Al3 In1 in I4/mmm, tetragonal (+1% biaxial strain in the (001) plane) was studied in PBEsol (remark: doubtful: the k-mesh, or the interpolation on it, may be too coarse), where its total energy per atom referenced to zero strain equals 0.786 meV/atom and its mean biaxial stress (tension positive) equals 0.356 GPa.
Within r²SCAN, Br2 Cu1 F1 Ta1 in Pmmm, orthorhombic is found to have a D_calc of 6.250 g/cc, a mean NN distance of 2.484 Å, a length of lattice vector a of 3.144 Å, a lattice parameter b of 4.085 Å and a ⟨d_NN⟩ (Ta site, 2-fold coordination) of 2.043 Å.
Within PBE, distrontium iridium tetroxide (Sr₂IrO₄) in I4/mmm, tetragonal (at 1.5 GPa) is found to have a V/N of 14.1 Å3/atom. As measured, Sr2IrO4 (I41/acd) at ambient pressure has a volume of 13.89 Å³/atom (diffraction).
Within PBE, Al2 Ta1 Ti1 in P4/mmm, tetragonal is found to have a lowest optical phonon frequency at Γ (imaginary shown as negative) of 128.6 cm-1.